DFT results

Co2PdFe9 in P4/mmm was studied in SevenNet-l3i5 (machine-learned potential), where its average volume per atom equals 12.0 Å3/atom.
Within r2SCAN+D3(BJ), HfZrTi2S4Se4 in C2/m (under 2 GPa) is found to have an average volume per atom of 21.1 Å3/atom.
Pb4SnSe2Te3 in R-3m was studied in GFN1-xTB (tight binding), where its average volume per atom equals 27.5 Å3/atom.
Within GGA-PBEsol, ScCuAl4Ge2 in R-3m is found to have an average volume per atom of 17.6 Å3/atom.
Within BEEF-vdW, MnCu4S5 in I-4 is found to have an average volume per atom of 18.2 Å3/atom.
Ta7Co6 in R-3m was studied in GGA-PBEsol, where its average volume per atom equals 13.8 Å3/atom.
As measured, Mo3Pt (Pm-3n) has a volume of 15.50 Å³/atom (diffraction). Within mBEEF, A15 Mo3Pt in Pm-3n is found to have an average volume per atom of 15.1 Å3/atom.
Ag2Te2Se in C2/m was studied in BEEF-vdW, where its average volume per atom equals 27.9 Å3/atom.
TiGe in P4/mmm was studied in GGA-PBEsol, where its average volume per atom equals 15.3 Å3/atom.
Zn5CdSiO8 in Immm was studied in SevenNet-0 (machine-learned potential), where its average volume per atom equals 11.0 Å3/atom.
TiWV2C4 in C2/m was studied in HSE, where its average volume per atom equals 9.4 Å3/atom.
Within PET-OMat-S (machine-learned potential), Ba2AuCuAs2 in P-6m2 is found to have an average volume per atom of 27.2 Å3/atom.